Within the RPA on the volume (on PBEsol's orbitals), Cu3NbS4 [Fmm2] is found to have a RPA equilibrium volume of 19.80 Å^3/atom. In the lab, Cu3NbS4 (P-43m) shows a volume of 20.80 Å³/atom (294 K, diffraction). Rb2NaAgBr6 [I4/m] was studied in r2SCAN+rVV10, where its mass per unit volume equals 4.06 g/cm3, its decomposition energy (negative if stable) equals 81 meV per atom and its cohesive energy of the solid equals 2.69 eV atom⁻¹.